Simulation summary

Ru<sub>2</sub>TaTi (space group No. 10), on the lattice of TiTaAl2; PBE; density of states within about 0.2 eV of the Fermi level: 1.139 states/eV per atom; mean Fermi velocity: 2.983 10⁵ m/s
MoWSb<sub>2</sub> (space group No. 187), -0.8% biaxial strain in the (10-10) plane; PET-MAD-S 1.6 (machine-learned potential); volume: 19.5 Å³/atom
AlBiO<sub>3</sub> (space group No. 155); PBE (remark: without LO-TO splitting); highest zone-center phonon frequency: 595 cm-1
NaAgClBr (space group R3m), -1.5% biaxial strain in the (0001) plane; PET-OMat-S (machine-learned potential); energy relative to the unstrained cell: 1.502 meV/atom; mean in-plane stress, positive in tension: -0.656 GPa
VFeSb (space group F-43m); PBE (remark: without LO-TO splitting); highest zone-center phonon frequency: 274 cm-1
SnGeSi<sub>8</sub>C<sub>10</sub> (space group No. 6); PBEsol; volume: 11.0 Å³/atom
Li2TiF6 (space group P42/mnm), -1.5% biaxial strain in the (001) plane; PBEsol (remark: without LO-TO splitting); highest zone-center phonon frequency: 699 cm-1
Y<sub>2</sub>O<sub>2</sub>Te (space group No. 139); PBE; hole mass (harmonic mean over directions): 0.410 m_e
NiPtW (space group No. 44); PBEsol; density of states within about 0.2 eV of the Fermi level: 0.580 states/eV per atom; mean Fermi velocity: 4.578 10⁵ m/s
Ga2PAs (space group Pm), +2.4% biaxial strain in the (010) plane; PBE (remark: doubtful: the gap is so narrow that the bands may be inverted); hole mass (harmonic mean over directions): 0.061 m_e
AlTa<sub>6</sub>SiC<sub>4</sub> (space group No. 187); PET-OMat-S (machine-learned potential); formation energy: -0.59 eV/atom
ZrSSe, two-dimensional structure; vdW-DF-C09; hole mass (harmonic mean over directions): 0.194 m_e
Zn<sub>2</sub>SeTe (space group No. 31), Pm order with 50% unlike pairs; PET-OMat-S (machine-learned potential); energy relative to the P3m1 order: -6.524 meV/atom
AlInCu<sub>2</sub>O<sub>4</sub> (space group No. 12); PBE; mean electron effective mass: 0.53 m_e
hexagonal antiperovskite Ba<sub>3</sub>NBi; TPSS; calculated band gap: 0.76 eV
WZ InP; LDA; hole mass (harmonic mean over directions): 0.148 m_e; shear modulus (Hill average): 33.92 GPa; Young's modulus (Hill average): 87.99 GPa; elastic constant C11: 121.3 GPa; elastic constant C12: 53.31 GPa; vs lab value: InP (F-43m): shear modulus = 34.3 GPa (isotropic average of measured elastic constants), Young's modulus = 95 GPa (polycrystal); InP (P63mc): hole mass = 0.25 m_e (nanostructure, in the basal plane, magneto-photoluminescence up to 29 T)
Zn3GeO4 (space group Cm); HSE06@PBE; calculated smallest direct gap: 1.717 eV
SnZrTe<sub>4</sub>, two-dimensional structure, +1.6% biaxial strain in its plane; PBEsol; energy relative to the unstrained cell: 4.047 meV/atom; mean in-plane stress, positive in tension: 0.855 N/m
NbTaLi<sub>2</sub>O<sub>6</sub> (space group No. 5); PBEsol; mean electron effective mass: 1.67 m_e
gamma′-Ni<sub>3</sub>Ti; SevenNet-0 (machine-learned potential); lowest optical phonon at the zone centre (negative if imaginary): 165.9 cm⁻¹
γ-WO<sub>3</sub>, +2% uniaxial strain along [010]; HSE06@PBE; calculated band gap: 3.01 eV; vs lab value: unstrained WO3 (P21/c): band gap = 2.7 eV
Mo<sub>4</sub>Cr<sub>2</sub>NbHf (space group No. 123), +1% uniaxial strain along [001]; r2SCAN; volume: 15.4 Å³/atom
SiC (space group No. 156); revPBE; calculated band gap: 1.76 eV; vs lab value: SiC (phase not stated): band gap = 3.1 eV (polytype with 50% hexagonality)
GaInSSe (space group No. 160); PBEsol+D3(BJ); mean electron effective mass: 0.11 m_e
ZrAl<sub>2</sub>BaO<sub>6</sub> (space group No. 155), at 6 GPa; PET-OMAD-S (machine-learned potential); lowest optical phonon at the zone centre (negative if imaginary): -255.6 cm⁻¹
fcc Ti, -3% biaxial strain in the (110) plane; PBEsol; volume: 16.1 Å³/atom; vs lab value: unstrained Ti (P63/mmc): volume = 17.66 Å³/atom (diffraction)
Ta<sub>3</sub>C<sub>2</sub> (space group No. 194); r2SCAN; density of states within about 0.2 eV of the Fermi level: 0.548 states/eV per atom
Mo<sub>2</sub>NbTi (space group No. 10); LDA; volume: 15.5 Å³/atom
AlSc<sub>4</sub>N<sub>5</sub> (space group No. 12); PET-MAD-S 1.6 (machine-learned potential) (remark: without LO-TO splitting); highest zone-center phonon frequency: 668 cm-1
AgCu3Ni2Sn2 (space group Pm); PBEsol; density of states within about 0.2 eV of the Fermi level: 0.431 states/eV per atom
Zr4SSe6Te (space group P3m1), +1% biaxial strain in the (0001) plane; GFN1-xTB (tight binding) (remark: doubtful: it relaxed to a cell whose proportions differ from the given one's by over 8%); volume: 24.6 Å³/atom
AlInP<sub>2</sub> (space group No. 8); GW (G₀W₀@PBE); calculated band gap: 2.31 eV; vs lab value: Al0.5In0.5P (alloy, F-43m): smallest direct gap = 2.69 eV (film, 5 K)